| Crystal | Space group | System | Functional | Remark | Result | experiment |
|---|---|---|---|---|---|---|
| 1T-ZrSe2 | - | constrained to the SnSe2 lattice | PBE+D3(BJ) | - | ⟨dNN⟩ 2.708 Å; ⟨dNN⟩ (Zr site, 6-fold coordination) 2.708 Å | - |
| cubic TiBaO3 | Pm-3m, no. 221 | under biaxial strain of +1.5% in the (001) plane | PET-MAD-S 1.6 (machine-learned potential) | - | volume 13.0 Å³/atom | unstrained TiBaO3 (Pm-3m): volume = 12.87 Å³/atom (diffraction) |
| B2 CuTi | - | CsCl-type input structure | DFT-PBE | doubtful: it includes the strain energy of another functional's geometry | enthalpy of formation -0.04 eV atom⁻¹ | CuTi (P4/nmm): formation enthalpy = -19.2 kJ/mol (powder, high-temperature calorimetry) |
| anti-Th3P4-type Bi3La4 | - | - | PET-OMat-S (machine-learned potential) | - | volume 34.5 Å³/atom | - |
| zirconium niobium silicide ZrNb3Si4 | Pmm2, no. 25 | - | DFT-PBE | - | DOS near EF (about ±0.2 eV) 0.490 states/eV per atom | - |
| yttrium indium nitride YIn2N3 | Immm, no. 71 | - | PET-OMAD-S (machine-learned potential) | - | lowest optical-branch frequency at the BZ center (negative for an imaginary mode) 124.5 cm^-1 | - |
| Cd2SeTe | P3m1, no. 156 | [1-100] axis strained uniaxially by -1% | DFT-PBEsol | - | strain energy 0.433 meV per atom; uniaxial tensile stress (negative in compression) -0.404 GPa | - |
| zinc-blende GaAs | - | under biaxial strain of -0.8% in the (001) plane | Tersoff (force field) | - | volume 22.4 Å³/atom | unstrained GaAs (F-43m): volume = 22.59 Å³/atom (diffraction) |
| In2GeSiO7 | Pm, no. 6 | - | DFT-PBE | doubtful | c-axis lattice parameter 7.517 Å; lattice angle β of the conventional cell 109.2 degrees; ⟨dNN⟩ (In site, 7-fold coordination) 2.326 Å | - |
| TaWAs2 | Pmm2 | -1.2% biaxial strain in the (100) plane | DFT-PBEsol | without LO-TO splitting | highest-frequency Γ mode without LO–TO splitting 279 cm^-1 | - |
| CdAg2SiSe4 | I-4, no. 82 | - | DFT-PBEsol | - | mass per unit volume 5.573 g/cm³; ⟨dNN⟩ 2.421 Å; a-axis lattice constant 5.936 Å; c-axis lattice parameter 11.37 Å; ⟨dNN⟩ (Ag site, 4-fold coordination) 2.615 Å | - |
| rutile TaO2 | - | - | DFT-r2SCAN | - | DOS near EF (about ±0.2 eV) 0.376 states/eV per atom | - |
| PbGeNAs | P3m1, no. 156 | - | DFT-r2SCAN | - | DOS near EF (about ±0.2 eV) 0.313 states/eV per atom | - |
| wurtzite InAs | - | - | PBE+D3(BJ) | without LO-TO splitting | highest-frequency Γ mode without LO–TO splitting 211 cm^-1 | InAs (P63mc): highest zone-centre phonon = 217.2 cm⁻¹ (nanostructure, 78 K, Raman scattering) |
| Li4CrNi3O8 | R-3m | - | PBE+U | - | largest local spin magnetic moment μ_spin 2.200 μB | - |
| scheelite-type WCaO4 | - | - | DFT-PBEsol | without LO-TO splitting | highest-frequency Γ mode without LO–TO splitting 906 cm^-1 | highest zone-centre phonon = 911 cm⁻¹ (room-temperature Raman scattering) |
| indium gallium selenide InGaSe2 | I222, no. 23 | - | PET-OMAD-S (machine-learned potential) | without LO-TO splitting | highest-frequency Γ mode without LO–TO splitting 248 cm^-1 | - |
| strontium manganese arsenide SrMn2As2 | P-3m1, no. 164 | constrained to the SrMn2P2 lattice | DFT-PBEsol | - | magnetization M 0.75 μB/atom | - |
| PtSSe | C2/m | +1.5% biaxial strain in the (010) plane | optB88-vdW | - | volume 21.1 Å³/atom | - |
| Hf4S7Se | P3m1 | -0.75% biaxial strain in the (0001) plane | DFT (LDA) | - | average electron effective mass 0.45 m_0 | - |
| Fe3AlO6 | R3 | +1.6% uniaxial strain along [0001], other dimensions held | DFT-PBE | doubtful | average electron effective mass 3.81 m_0 | - |
| GaTe | - | sheet, +3% uniaxial strain in its plane, at right angles to a shortest lattice vector | PET-MAD-S 1.6+D3(BJ) (machine-learned potential) | - | lowest optical-branch frequency at the BZ center (negative for an imaginary mode) 44.73 cm^-1 | - |
| ScHO2 | Cmc2_1, no. 36 | - | DFT-HSE06 | - | calculated band gap 6.23 eV | - |
| rutile HfO2 | - | under biaxial strain of +1.6% in the (001) plane | DFT-PBEsol | without LO-TO splitting | highest-frequency Γ mode without LO–TO splitting 769 cm^-1 | unstrained HfO2 (monoclinic, P21/c): highest zone-centre phonon = 774 cm⁻¹ (highest Raman-active mode, Raman spectroscopy) |
| scandium indium gallium oxide Sc2InGaO6 | R3, no. 146 | 62% unlike-species pairs, R3 ordering | MACE-MPA-0 (machine-learned potential) | - | relative energy vs. the R3 ordering with 100% heteroatomic pairs 4.145 meV per atom | - |
| cubic perovskite RuSrO3 | - | - | WC | - | DOS near EF (about ±0.2 eV) 0.639 states/eV per atom; spin polarization near EF 8.20 %; largest local spin magnetic moment μ_spin 0.856 μB | RuSrO3 (Pnma): ordered moment = 1.4 μB (for Ru, neutron powder diffraction) |
| indium gallium phosphide InGaP2 | P3m1, no. 156 | under biaxial strain of -0.8% in the (0001) plane | GFN1-xTB (tight binding) | - | lowest optical-branch frequency at the BZ center (negative for an imaginary mode) 53.25 cm^-1 | - |
| Fe2Pt3 | R-3m | -1.5% biaxial strain in the (0001) plane | DFT (LDA) | - | calculated band gap 0.00 eV | - |
| rubidium magnesium nickel fluoride Rb3MgNi2F9 | P6_3/mmc, no. 194 | - | PBE+U | - | volume 14.6 Å³/atom | - |
| Mn2Co2SiGe | Pmc21 | - | DFT-PBE | - | a-axis lattice constant 3.708 Å; unit-cell parameter b 6.975 Å; c-axis lattice parameter 5.788 Å | - |
| hafnium zirconium nitride HfZrN2 | P4/mmm, no. 123 | under biaxial strain of -2% in the (001) plane | PET-MAD-S 1.6 (machine-learned potential) | - | lowest optical-branch frequency at the BZ center (negative for an imaginary mode) 132.9 cm^-1 | - |
| tin platinum selenide SnPtSe4 | - | 2D form | HSE03 | - | VBM depth below vacuum 6.01 eV | - |